Simulation summary

When Ga_Pb in TaPbS2 [P6_3/mmc] (12.5% Ga substitution) is calculated with r²SCAN+rVV10 (remark: doubtful), the D(E) averaged from about 0.4 eV below to about 0.4 eV above E_F is 0.307 states/eV per atom.

When Sn_Si^0 (next to 1 Si and 3 Sn) in SnSi2 [P3m1] (supercell size: 24 atoms, chemical potential limit: Si-rich) is calculated with MACE-MPA-0 (machine-learned potential), the E_f is -0.11 eV.

We ran MACE-MPA-0 (machine-learned potential) on fluorite-type CoSi2 and found that its enthalpy of formation is -0.49 eV per atom. Measurements on CoSi2 (Fm-3m) find a formation enthalpy of -98.7 kJ/mol (powder, 298 K, Knudsen effusion mass spectrometry).

We ran GGA-PBE on PtPdSi(10-10) [P-62m] (16.8 Å thick) and found that its D(E) averaged from about 0.2 eV below to about 0.2 eV above E_F is 0.255 states/eV per atom.

We ran r²SCAN on Al_Sn in SnSi3 [P-4m2] (1 of 8 replaced) and found that its substitution energy E_sub is 0.12 eV.

We ran GGA-PBE on a neutral O interstitial in ilmenite-type MnNiO3 [R-3] (40-atom cell, from the pure elements) and found that its E_f is 2.96 eV.

We ran r²SCAN on antifluorite K2ReCl6 [Fm-3m] (remark: not the ground state) and found that its net spin moment is 0.33 μB per atom.

We ran r²SCAN on CaB6 [Pm-3m] and found that its a-axis lattice constant is 4.138 Å. When it is measured, a = 4.15 Å (CaB6 type (D21)).